According to DFT (PBEsol), Li substituting for Zn (site 3 of 4) in BeZn4Te5 (R3m) (1 in 16) has a computed largest energy gap near the Fermi level of 1.514 eV and a computed energy gap between occupied and unoccupied states of 0.000 eV.
According to HSE06 hybrid DFT, a N_O center (site 1 of 2) in NaBaBO3 (C2/m, no. 12) (1 in 24) has a computed largest energy gap near the Fermi level of 3.046 eV, a computed energy gap between occupied and unoccupied states of 3.046 eV, a net spin magnetization integrated over the cell of 1 μ_B and a largest single-site spin moment (m_max) of 0.483 μ_B.
Experimentally, undoped KP2BiS6 (P21) has a band gap of 2.3 eV (powder, 295 K, UV-vis diffuse reflectance). According to HISS, a Br_S center (site 2 of 6) in KP2BiS6 (P21, no. 4) (1 in 24) has a computed largest energy gap near the Fermi level of 1.783 eV, a computed energy gap between occupied and unoccupied states of 1.783 eV, a net spin magnetization integrated over the cell of 1 μ_B and a largest single-site spin moment (m_max) of 0.228 μ_B.
As measured, GeS2 (amorphous) has an optical gap of 3.15 eV. At the HSE06+D3(BJ) level, GeS2 (P42/nmc) shows a computed largest energy gap near the Fermi level of 2.390 eV and a computed energy gap between occupied and unoccupied states of 2.390 eV.
At the HSE06 hybrid DFT level, SrRuCoO6 (P312, no. 149) shows a computed largest energy gap near the Fermi level of 0.932 eV, a computed energy gap between occupied and unoccupied states of 0.932 eV and a largest single-site spin moment (m_max) of 0.801 μ_B.
At the HSE06 hybrid DFT level, a V_In⁰ center (site 4 of 4) in In4Al4PAs7 (R3m, no. 160) (48-atom cell) (remark: doubtful: the run may have ended in a false, metastable or unconverged electronic or spin state) shows a computed largest energy gap near the Fermi level of 0.506 eV and a computed energy gap between occupied and unoccupied states of 0.000 eV.
At the HSE06 hybrid DFT level, a Ga_Si center (site 2 of 2) in ZrTiPt2Si2 (P-4m2, no. 115) (1 in 8) (remark: doubtful: the moment doesn't fit the electron count, so bands are partly filled on this k-mesh) shows a computed largest energy gap near the Fermi level of 1.374 eV, a computed energy gap between occupied and unoccupied states of 0.000 eV, a net spin magnetization integrated over the cell of 0.750 μ_B and a largest single-site spin moment (m_max) of 0.266 μ_B.
At the HSE06 hybrid DFT level, a P_O center (next to 4 Gd) in Gd2Zr2O7 pyrochlore (1 in 28) shows a computed largest energy gap near the Fermi level of 2.227 eV, a computed energy gap between occupied and unoccupied states of 1.735 eV, a net spin magnetization integrated over the cell of 57 μ_B and a largest single-site spin moment (m_max) of 6.932 μ_B.
In the lab, CuAlS2 (chalcopyrite) shows a band gap of 3.5 eV (approximate). According to WC, CuAu-ordered CuAlS2 has a computed largest energy gap near the Fermi level of 1.401 eV and a computed energy gap between occupied and unoccupied states of 1.401 eV.
According to mBEEF, a Cd_i⁰ center in Cd4SSe3 (Pm, no. 6) (32-atom cell) has a computed largest energy gap near the Fermi level of 0.585 eV and a computed energy gap between occupied and unoccupied states of 0.000 eV.
According to r2SCAN meta-GGA, Ge substituting for Al in In2GaAl3As6 (P31m) (1 in 9) has a computed largest energy gap near the Fermi level of 0.585 eV and a computed energy gap between occupied and unoccupied states of 0.000 eV.
At the DFT (PBEsol) level, Cu2InAlO4 (Imm2, no. 44) shows a computed largest energy gap near the Fermi level of 0.994 eV and a computed energy gap between occupied and unoccupied states of 0.994 eV.